CuK₂P₄O₁₂ in P2₁/c, #14; r²SCAN; modulus of elasticity in shear 12 GPa; tensile modulus 30 GPa
Be₁₅Ge₁₆AsP₃₂ in P4̄, #81; r²SCAN; ρ 3.46 g/cm³; formation energy ΔEcp relative to the most competing phases 44 meV/atom; cohesion energy 3.88 eV per atom; total DOS at the Fermi energy 0.09 per eV per atom
copper(II) orthoarsenate in P1̄, #2; r²SCAN; bulk elastic modulus 68 GPa
Zn₃Sb₂O₈ in C2/c, #15, (001) surface; r²SCAN; surface energy per unit area 0.87 J m⁻²
Al₅Ca in P6/mmm, #191, (101̄0) surface; r2SCAN+rVV10; surface energy per unit area 1.04 J m⁻²
full-Heusler Pd₂LiGe, (331) surface; r²SCAN; surface energy per unit area 0.98 J m⁻²
Sn₂Li₂S₃ in C2/c, #15, (111̄) surface; r2SCAN+rVV10; surface energy per unit area 0.34 J m⁻²
ordered inverse spinel dimagnesium titanate, (103) surface; r²SCAN (remark: may be polar); surface energy per unit area 1.57 J m⁻²
In₅Sc₃ in Cmmm, #65, (221) surface; r²SCAN (remark: on (221), with the saddle 0.04 eV below the gas); energy barrier for dissociating gaseous NH₃ on the surface (r²SCAN) 0.00 eV
Nb3Te in Pm-3n, (221) surface; LDA; surface energy per unit area 2.13 J m⁻²
SnZrSe₄ in Imm2, #44; r²SCAN; net magnetic moment μ 0.00 μ_B/atom
Co3Ni7 in C2/m; r²SCAN; elongation of the equilibrium crystal shape 1.016; flatness of the equilibrium crystal shape 1; average surface energy γ_avg of the Wulff particle 2.28 J m⁻²; formation energy of a 5 nm nanoparticle 0.199 eV per atom; particle sphericity from the Wulff construction 0.92
chalcopyrite zinc tin diphosphide; an optimally tuned hybrid (PBE-based); tuned SR EXX fraction 21.5 %; ⟨r²⟩ − ⟨r⟩² of the Wannier function used for tuning 3.03 Å²
ZnLi₂Ge₃ in P3m1, #156; r2SCAN+rVV10; bulk elastic modulus 61 GPa
mullite-type Al₅O₉B, (010) surface; r2SCAN+rVV10; surface energy per unit area 1.62 J m⁻²
MgO in Fm-3m; HSE06; calculated bandgap 6.54 eV; vs measured: band gap = 7.8 eV
InLa₂Te in R3̄m, #166, neutral vacancy on the In sublattice, In-rich chemical potentials; r2SCAN+rVV10; formation enthalpy 1.80 eV
ReW₃ in Fm3̄m, #225; GGA-PBEsol; ρ 19.87 g/cm³; formation energy ΔEcp relative to the most competing phases 51 meV/atom; total DOS at the Fermi energy 0.68 per eV per atom
Sc₅SbTe₄ in I4/m, #87, (001) surface; r²SCAN; Ead (intact NH₃, r2SCAN) -1.04 eV
CuNaO in I4/mmm, #139; r2SCAN+U; ρ 3.80 g/cm³; formation energy ΔEcp relative to the most competing phases -57 meV/atom
InTa₂Ti₂ in I4/mmm, #139; r²SCAN; modulus of elasticity in shear 69 GPa; tensile modulus 177 GPa
Er2CuAl in Fm-3m; r2SCAN+rVV10; heat of formation -0.33 eV per atom
BaW₂O₉Te in Pnma, #62; r²SCAN; bulk elastic modulus 73 GPa
InAsSe₃ in R3m, #160; HSE06+D3; net magnetic moment μ 0.00 μ_B/atom